| formula | symmetry | theory | volume [Å³/atom] | experiment |
|---|---|---|---|---|
| InGaS2 | No. 31 | GGA-PBEsol | 21.3 | - |
| NiFe | P-6m2 | GGA-PBEsol | 10.7 | NiFe (P4/mmm): volume 11.49 Å³/atom (diffraction) |
| MgCd4STe4 | Cm | MACE-MPA-0 (machine-learned potential) | 34.0 | - |
| Hf3ZrSe8 | No. 12 | PET-OMAD-S+D3(BJ) (machine-learned potential) | 22.5 | - |
| HfNb3O8 | Pmmm | GGA-PBEsol | 11.9 | - |
| BiBr3 | C2/m | r2SCAN+D3(BJ) | 35.7 | volume 36.37 Å³/atom (diffraction) |
| zinc-blende CdSe | - | LDA | 27.0 | CdSe (P63mc): volume 28.05 Å³/atom (diffraction) |
| Sn3Ge4C3 | Cm | GGA-PBEsol | 18.7 | - |
| Hf3C2N | C2/m | GGA-PBEsol | 11.9 | - |
| W2Mo2S5Se3 | No. 8 | PET-MAD-S 1.6+D3(BJ) (machine-learned potential) | 18.8 | - |
| ThAs | No. 221 | r2SCAN+D4 | 24.1 | ThAs (Fm-3m): volume 26.62 Å³/atom (diffraction) |
| Cs6InAs3 | No. 11 | MACE-MPA-0+D3(BJ) (machine-learned potential) | 39.1 | volume 39.83 Å³/atom (diffraction) |